First-principles data

DFT-PBE run on TiTaCN (112̄0) surface (R3m, No. 160), 9.2 Å thick layer finished: theoretical band gap = 0.00 eV
DFT-PBE run on cadmium sulfide (P3̄m1, No. 164), Se_S center, 1 out of 18 finished: lattice parameter a = 3.893 Å, cell parameter along the c axis = 6.491 Å, doped-site bond distance d_avg, averaged over the 6 nearest neighbours = 2.837 Å, volume change per atom = 0.749 %
DFT-PBEsol run on rock salt magnesium sulfide (110) surface (Fm3̄m, No. 225), 20.1 Å thick layer finished: conduction band minimum below the vacuum level = 3.31 eV
DFT-PBEsol run on WN (P63/mmc), (10-10) surface, 9.8 Å film finished: surface formation energy = 1.38 J/m^2
DFT-PBE run on BST50 (Cm, No. 8) finished: theoretical widest gap in the density of states around E_F = 2.320 eV, theoretical electronic gap between occupied and empty levels = 2.320 eV [measured: BaSrTi2O6 (alloy, Pm-3m): band gap = 3.46 eV (film, optical absorption edge)]
DFT-PBEsol run on Re₃N (112̄0) surface (P6̄m2, No. 187), 5.6 Å thick layer finished: surface formation energy = 3.96 J/m^2
r2SCANh run on rock-salt BaS (Fm-3m), neutral S vacancy, 32-atom cell (remark: doubtful: the k-mesh, or the interpolation on it, may be too coarse) finished: theoretical widest gap in the density of states around E_F = 1.526 eV, M_tot per cell = 2 μ_B [measured: undoped BaS (rock salt, Fm-3m): band gap = 3.8 eV]
DFT-PBEsol run on CoCuAl3 (P3m1), (11-20) surface, 8.1 Å film finished: D(E) averaged from about 0.2 eV below to about 0.2 eV above E_F = 0.483 states/eV per atom
DFT-PBEsol run on Cd₃Hg₂STe₄ (Cm, No. 8) finished: ΔE_f = -0.29 eV atom⁻¹
DFT (r2SCAN) run on cubic cesium hexafluoroaluminate, neutral v_Cs center (6-fold site), supercell of 40 atoms finished: M_tot per cell = 1 μ_B, largest single-site spin moment (m_max) = 0.103 μ_B
PET-OMat-S (machine-learned potential) run on beta-Ge3N4 (P63/m), neutral Ge vacancy, 42-atom cell, Ge-rich finished: E_f = 8.84 eV
DFT-PBE run on TaNiSi (F4̄3m, No. 216) finished: D(E) averaged from about 0.4 eV below to about 0.4 eV above E_F = 0.673 states/eV per atom
r2SCAN+rVV10 run on Cs₂MnTe₂ (C2/c, No. 15), neutral Hᵢ center, supercell of 30 atoms finished: M_tot per cell = 1 μ_B, largest single-site spin moment (m_max) = 4.347 μ_B
HSE06@PBE run on zinc oxide (110) surface (F4̄3m, No. 216), 8.0 Å thick layer finished: theoretical band gap = 2.88 eV [measured: bulk ZnO (zinc blende, F-43m): band gap = 3.27 eV]
DFT (r2SCAN) run on CSi₃ (112̄0) surface (P3m1, No. 156), 8.4 Å thick layer finished: IP = 4.82 eV
AM05 run on spinel cobalt(II,III) oxide finished: largest single-site spin moment (m_max) = 2.118 μ_B [measured: ordered moment = 3.26 μB (spinel, powder, for Co, 4.2 K, neutron diffraction)]
DFT (LDA) run on Ca₃ZnO₄ (P4̄3m, No. 215) finished: CBM effective mass = 0.37 m0
vdW-DF-C09 run on Ga3Al2As5 (R3m) finished: theoretical band gap = 0.55 eV [measured: Al0.40Ga0.60As (alloy, F-43m): band gap = 1.92 eV (film, 296 K, band-edge photoluminescence peak energy, composition by AES)]
DFT-PBEsol run on titanium monosilicide (Cmmm, No. 65), Sc_Ti center, 1 out of 16 finished: substitution energy E_sub = 0.28 eV
rev-vdW-DF2 run on CoBr₂Cl (Cmcm, No. 63) finished: CBM effective mass = 1.08 m0
DFT-PBE run on CuZn, (110) slab, around 8 angstroms thick, outermost copper swapped out for titanium finished: D(E) averaged from about 0.2 eV below to about 0.2 eV above E_F = 1.073 states/eV per atom
WC run on WTiTe₃Se, free-standing 2D crystal finished: ΔE_f = -0.40 eV atom⁻¹
PBE0@PBE run on 1T-hafnium diselenide, free-standing 2D crystal, number of layers: 1 finished: IP = 6.29 eV
revPBE run on copper (001) surface (Fm3̄m, No. 225), 14.3 Å thick layer (remark: doubtful: it includes the strain energy of another functional's geometry) finished: surface formation energy = 1.21 J/m^2 [measured: Cu (Fm-3m): mean surface energy = 1.67 J/m²]
PET-OMat-S (machine-learned potential) run on GeSiO₄ (Pmmm, No. 47), neutral v_Ge center (site 1 of 2), 36-atom supercell, referenced to the pure elements finished: E_f = 10.27 eV
DFT-PBEsol run on MoReS₂Te₂ (Imm2, No. 44), neutral Reᵢ center, supercell of 24 atoms finished: D(E) averaged from about 0.4 eV below to about 0.4 eV above E_F = 0.388 states/eV per atom
rVV10 run on beta-magnesium chloride, free-standing 2D crystal, number of layers: 1 finished: conduction band minimum below the vacuum level = 2.34 eV
DFT-PBE run on tin disulfide (110) surface (I4̄2d, No. 122), 13.0 Å thick layer finished: theoretical smallest valence-to-conduction band gap at the same k-point = 1.456 eV [measured: bulk SnS2 (CdI2 type (C6), P-3m1): smallest direct gap = 2.88 eV (direct transition, optical absorption)]
RPBE run on Nb (Im-3m) finished: D(E) averaged from about 0.2 eV below to about 0.2 eV above E_F = 1.479 states/eV per atom, average electron speed at the Fermi level = 5.730 10⁵ m/s
DFT-PBEsol run on WSiC₂ (P3m1, No. 156), neutral Liᵢ center, supercell of 32 atoms finished: D(E) averaged from about 0.4 eV below to about 0.4 eV above E_F = 0.324 states/eV per atom
hybrid DFT (HSE06) run on KLaTiO₄ (100) surface (P4/nmm, No. 129), 7.6 Å thick layer finished: conduction band minimum below the vacuum level = 1.15 eV
rVV10 run on chromium silicon telluride (R3̄, No. 148), free-standing 2D crystal, 3 layers thick finished: net magnetization = 0.60 Bohr magnetons per atom